Calculated properties

crystal & symmetry & theory & calculated band gap E$_g$ [eV] & experimental value \\
\hline
Na2PuF6 & P-3 & DFT-HSE06 & 4.05 & - \\
NaThFeH$_5$ & Imm2 & DFT-HSE06 & 0.82 & - \\
Mg$_3$O(OH)$_4$ & P-3m1 & DFT-HSE06 & 5.63 & - \\
ScNi$_2$H$_6$ & P6/mmm & DFT-r2SCAN & 0.00 & - \\
CuFeS$_2$ & Fmm2 & DFT-r2SCAN & 0.69 & CuFeS2 (I-42d): band gap 0.53 eV \\
LiTlO2 & P3m1 & DFT-HSE06 & 0.93 & - \\
HgPt$_2$Se$_3$ & P-3m1 & DFT-HSE06 & 0.00 & - \\
NbNi$_4$Be$_2$Si$_2$ & I4/mmm & DFT-r2SCAN & 0.00 & - \\
Lu$_2$NiOs$_3$ & R-3m & DFT-PBE & 0.00 & - \\
LaZnNS & Cmc2$_1$ & DFT-HSE06 & 2.54 & - \\
CsK2VS4 & P-4 & DFT-HSE06 & 2.63 & - \\
LuBr$_3$ & R-3 & an optimally tuned hybrid with spin-orbit coupling & 6.50 & - \\